Computed values

With HSE06, we obtain for LiHg$_2$InTe$_4$ [I$\bar{4}$2m] a theoretical band gap of 1.2 eV.

Calculations on BaBiSb$_2$ [P4/mmm] with r²SCAN+rVV10 yield a hyperbolic bandwidth of 0.00 eV, a CIELAB chroma of 7, a L* colour parameter of 89, an a* (+ red, − green) of 2, a b* of 7 and a lowest principal plasma energy of 6.20 eV.

Calculations on Bi$_2$ZnO$_3$Cl$_2$ [Pnma] with r²SCAN+D4 yield a formation energy per atom of -1.4 eV per atom.

With r2SCAN, we obtain for KNaAu [Fmmm] a formation energy per atom of -0.2 eV per atom.

With optB86b-vdW, we obtain for TaMo$_2$SbS$_6$ [C2/m] a theoretical band gap of 0.0 eV.

Calculations on Pd$_2$Al [Pnma] with rev-vdW-DF2 yield a crystallographic density D$_x$ of 9.18 g/cm3, an energy relative to competing phases of -29 meV atom⁻¹ and a N(E$_F$) of 0.41 per eV per atom. In experiments on it, the density is 9.339 g/cm³ (X-ray).

With vdW-DF3-opt2, we obtain for La$_2$GeI$_2$ [R$\bar{3}$m] an atomic volume of 37 Å3/atom. Measurements on it find a volume of 37.51 Å³/atom (diffraction).

Calculations on VBO$_4$ [I4$_1$/amd] with an independent-particle absorption spectrum (r²SCAN, shifted to HSE06's gap) (remark: by direct transitions alone, 0.21 eV above the indirect gap) yield a threshold energy hν for an absorption coefficient of 1 per micron of 2.60 eV.

Calculations on CaGa$_2$Al [I4$_1$/amd] with r²SCAN+rVV10 yield a magnetization M of 0.0 μB per atom.

With optB86b-vdW, we obtain for γ-In$_2$S$_3$ a crystallographic density D$_x$ of 4.73 g/cm3 and an energy relative to competing phases of 23 meV atom⁻¹. Measurements on it find a density of 4.75 g/cm³ (γ, layered, stabilised with As).

Calculations on Cs$_2$PbBi$_2$ [Ibam] with r²SCAN+rVV10 yield a formation energy per atom of -0.4 eV per atom.

Calculations on GaThN [P4/nmm] with r²SCAN+rVV10 yield a width of the transparency window above the lowest plasmon of 0.00 eV, a hyperbolic bandwidth of 1.98 eV, a CIELAB chroma of 14, a L* colour parameter of 79, an a* (+ red, − green) of 2 and a b* of 13.

Calculations on MgHgCl$_3$ [Immm] with r²SCAN+rVV10 yield an atomic volume of 26 Å3/atom.

With r2SCAN, we obtain for NaBO2 [P21/c] a theoretical band gap of 5.2 eV.

With r²SCAN, of the electrons alone, we obtain for HfAsNBr$_2$ [P2$_1$/m] a birefringence Δn of 0.529 and a refraction index of 2.321.

With r²SCAN+rVV10, we obtain for BaMgB2O5 [C2] an atomic volume of 13 Å3/atom.